Simulation summary

| formula | space group | case | method | remark | result | observed |
|---|---|---|---|---|---|---|
| Cd4Pb2S5Te | P3m1 | - | DFT-PBE | doubtful | ε∞ (isotropic average) 7.301; polarization-averaged long-wavelength refractive index 2.702 | - |
| FeMgO₂ | R3̄m, no. 166 | - | PET-OMat-S (machine-learned potential) | without LO-TO splitting | highest Γ-point phonon frequency 510 cm^-1 | - |
| t-tellurium | - | -1.5% uniaxial deformation along [112̄0] | MACE-MPA-0+D3(BJ) (machine-learned potential) | doubtful: it relaxed to a cell whose proportions differ from the given one's by over 8%; without LO-TO splitting | highest Γ-point phonon frequency 97 cm^-1 | unstrained Te (P3121): highest zone-centre phonon 141.2 cm⁻¹ (powder, Raman) |
| NiRu₅Ti₄ | P4/mmm, no. 123 | -1.5% (110) biaxial strain | DFT-PBEsol | - | lattice parameter a 3.049 angstrom; lattice parameter c 14.52 angstrom; calculated density 9.296 g/cm³; ⟨dNN⟩ 2.555 angstrom; shortest bond length from Ru to its first coordination sphere 2.507 angstrom; longest Ru–X distance (X = first-shell neighbor) 3.049 angstrom | - |
| La₂O₆ZnZr | Fm3̄m, no. 225 | - | MACE-MPA-0 (machine-learned potential) | - | average volume per atom 13.6 Å3/atom | - |
| β-LaSc3B4O12 | R32 | - | SevenNet-0 (machine-learned potential) | - | average volume per atom 11.4 Å3/atom | LaSc3B4O12 (Cc): volume 11.10 Å³/atom (diffraction) |
| Co₂NiPd | P2₁/m, no. 11 | +2% equibiaxial strain in (100), other strain components zero | PET-OMat-S (machine-learned potential) | - | energy difference ΔE with respect to the unstrained lattice 12.31 meV atom⁻¹; mean in-plane stress σ∥ (positive = tensile) 7.785 GPa | - |
| lanthanum dialuminide | Fd3̄m, no. 227 | cell parameters taken from CaAl₂ | PET-MAD-S 1.6 (machine-learned potential) | - | lowest zone-center optical phonon frequency (negative if imaginary) 94.58 cm^-1 | - |
| CNTiV | P4/mmm, no. 123 | - | DFT-PBEsol | - | average volume per atom 9.1 Å3/atom | - |
| ordered ZnS₀.₂Se₀.₄Te₀.₄ | R3m, no. 160 | +2.4% [112̄0] uniaxial strain, lateral dimensions fixed | Stillinger-Weber (force field) | - | energy difference ΔE with respect to the unstrained lattice 6.240 meV atom⁻¹; axial stress under uniaxial loading (tensile positive) 3.245 GPa | - |
| zirconium(III) nitride | P6₃/mmc, no. 194 | +3% (0001) biaxial strain | PET-MAD-S 1.6 (machine-learned potential) | - | average volume per atom 12.6 Å3/atom | unstrained ZrN (Fm-3m): volume 11.99 Å³/atom (diffraction) |
| C₂Si₃ | Cm, no. 8 | - | DFT-r2SCAN | - | D(E) averaged from about 0.2 eV below to about 0.2 eV above EF 0.131 states/eV per atom | - |
| In2Al2As3Bi | R3m | - | DFT-PBEsol | - | average volume per atom 27.5 Å3/atom | - |
| WO3 | P4/nmm | +1% uniaxial strain along [110] | DFT-PBE | - | average volume per atom 14.2 Å3/atom | unstrained WO3 (P4/nmm): volume 13.83 Å³/atom (diffraction) |
| AlBP₂ | P3m1, no. 156 | - | DFT-PBEsol | without LO-TO splitting | highest Γ-point phonon frequency 694 cm^-1 | - |
| Cu₂Li₂S₄Sn | I4̄2m, no. 121 | - | PET-OMat-S (machine-learned potential) | - | lowest zone-center optical phonon frequency (negative if imaginary) 61.10 cm^-1 | - |
| Al₂InN₇Sc₄ | R3m, no. 160 | +1.5% uniaxial deformation along [11̄00] | DFT-PBE | - | lattice parameter a 3.176 angstrom; lattice parameter c 53.27 angstrom; calculated density 4.830 g/cm³; ⟨dNN⟩ 2.188 angstrom; shortest bond length from N to its first coordination sphere 2.125 angstrom; longest N–X distance (X = first-shell neighbor) 2.324 angstrom | - |
| HfNbO₈Ti₂ | Pmmm, no. 47 | +2% (001) biaxial strain | DFT-PBEsol | - | average volume per atom 11.5 Å3/atom | - |
| rhodium aluminide | R3̄m, no. 166 | - | PET-OMat-S (machine-learned potential) | - | average volume per atom 14.2 Å3/atom | - |
| HfSi5Ge6 | Cm | - | DFT-HSE06 | - | calculated minimum direct band gap 0.651 eV | - |
| ordered In₀.₂₅Ga₀.₇₅Te | P3m1, no. 156 | - | rVV10 | - | shear modulus (VRH average) 14.64 GPa; VRH Young's modulus 36.96 GPa; elastic stiffness c11 59.70 GPa; elastic stiffness c12 18.80 GPa; elastic stiffness c13 12.85 GPa; elastic stiffness c33 34.54 GPa | - |
| Li₂O₆WZr | R3, no. 146 | -1.5% equibiaxial strain in (0001), other strain components zero | vdW-DF-cx | doubtful: the result may have an error that comes from the set-up or the analysis | conduction-band effective mass 1.18 mₑ | - |
| anatase TiO2 | I41/amd | -3% biaxial strain in the (110) plane, other dimensions held | LDA (VWN) | - | conduction-band effective mass 0.51 mₑ | unstrained TiO2 (anatase, I41/amd): electron mass 1 m_e (approximate) |
| H-phase AlNTi₂ | - | -2.4% (0001) biaxial strain | DFT-PBE | - | average volume per atom 12.8 Å3/atom | - |